1. vacancy-ordered double perovskite WRb₂Cl₆ (space group Fm3̄m, no. 225): GGA-PBEsol atomic volume 26.3 Å³/atom [expt.: volume 27.42 Å³/atom (293 K, diffraction)]
2. rock-salt magnesium selenide: MACE-MPA-0 (machine-learned potential) atomic volume 20.8 Å³/atom